Simulation summary

r2SCAN+rVV10 predicts that bcc Ta has a density of states within about 0.4 eV of the Fermi level of 1.245 states/eV per atom.
optB86b-vdW gives a (0 1 0) slab of SiGe₃ [Imm2] (13.1 Å film with H-terminated surfaces) an ionization energy of 4.44 eV.
GGA-PBEsol predicts that a (1 0 0) slab of CaPd₂As₂ [I4/mmm] (slab thickness = 6.4 Å) (remark: doubtful) has a density of states within about 0.2 eV of the Fermi level of 0.399 states/eV per atom.
GGA-PBEsol predicts that MgSiO₃ ilmenite has a computed band gap of 5.65 eV. In experiments on MgSiO3 (enstatite, Pbca), the band gap is 8.8 eV (300 K, normal-incidence specular reflectance).
GGA-PBE gives a neutral vacancy (site 1 of 2) in 4H-Ge [P6₃/mmc] (32 atoms per supercell, pure elements as reference) a formation energy of 2.14 eV.
GGA-PBEsol gives a (0 1 0) slab of Ta₂NbN₃ [Amm2] (slab thickness = 7.3 Å) a surface energy of 3.37 J/m2.
GGA-PBE gives a (1 0 0) slab of TlBiSSe [C2/m] (slab thickness = 15.1 Å) a mean distance to the nearest neighbour of 2.912 Å, a distance between the film's outermost nuclei of 14.35 Å and a shortest distance between two atoms of 2.810 Å.
GGA-PBE predicts that an In-on-Mg substitution in η-MgZn₂ [P6₃/mmc] (sublattice concentration 1/12) (remark: doubtful: it includes the strain energy of another functional's geometry) has a substitution energy of 0.73 eV.
r²SCAN predicts that In2SbAs [P-4m2] has a volume of 31.8 Å³/atom.
GGA-PBEsol gives Ge substituting for Sb in Au5Sb [R32] (1 in 4) a lattice constant a of 5.122 Å, a lattice constant c of 14.13 Å, a mean distance from the doped site to its 12 nearest neighbours of 2.897 Å and a change in volume per atom of -1.579 %.
PW91 predicts that HfZr₂SnO₈ [I4̄] has a mean electron effective mass of 0.94 m_e.
LDA predicts that an ultrathin sheet of PbSeO₃ [P2₁/m] (2-layer stack) has an electron affinity of 2.91 eV.
TPSS gives a (1 0 0) slab of Al₂GaAs₃ [I4̄m2] (slab thickness = 4.0 Å) an ionization energy of 5.54 eV.
MEAM (force field) predicts that a (112̄0) slab of MnFeNi [P3m1] (slab thickness = 4.9 Å) has a surface energy of 1.92 J/m2.
optB86b-vdW gives a Ga-on-Si substitution in SnSiO₄ [Cmmm] (x_Ga = 25%) a computed widest gap near the Fermi level of 1.763 eV and a computed gap between filled and empty levels of 0.000 eV.
GGA-PBEsol predicts that a (0 1 0) slab of Ni₂GeSi [Pmn2₁] (slab thickness = 15.7 Å) has a work function of 4.68 eV.
GGA-PBEsol predicts that a Mn-on-Co substitution in V₃Co [Pm3̄n] (sublattice concentration 1/8) has a density of states within about 0.4 eV of the Fermi level of 0.929 states/eV per atom.
GGA-PBEsol predicts that a Zn-on-Pd substitution in IrPdSi₂ [Pmn2₁] (x_Zn = 12.5%) has a density of states within about 0.4 eV of the Fermi level of 0.240 states/eV per atom.
GGA-PBEsol gives a (0 0 1) slab of IrCoGe₂ [P2₁] (slab thickness = 14.4 Å) a mean distance to the nearest neighbour of 2.396 Å, a distance between the film's outermost nuclei of 12.77 Å and a shortest distance between two atoms of 2.320 Å.
LDA predicts that cubic CaF₂ has a volume of 12.6 Å³/atom. As measured, it has a volume of 13.59 Å³/atom (diffraction).
r2SCAN+SOC predicts that a (1 0 0) slab of WMo [C2/m] (slab thickness = 4.4 Å) has a density of states within about 0.2 eV of the Fermi level of 0.957 states/eV per atom.
GGA-PBEsol predicts that the neutral O interstitial in PdAu [R3̄m] (biaxial ε_∥ = +0.8% in (0001) ({111} in cubic indices), 32 atoms/cell) has a largest shift of a host atom of 0.278 Å.
revTPSS predicts that a Pb-on-Bi substitution (site 2 of 2) in Bi₂FeAlO₆ [R3] (sublattice concentration 1/6) has a net spin moment of the cell of 14 μB and a largest spin moment on one atom of 3.977 μB.
revPBE predicts that a neutral C vacancy (site 3 of 3) in TaC [P63mc] (36-atom cell, Ta-rich) (remark: doubtful: it includes the strain energy of another functional's geometry) has a formation energy of 1.23 eV.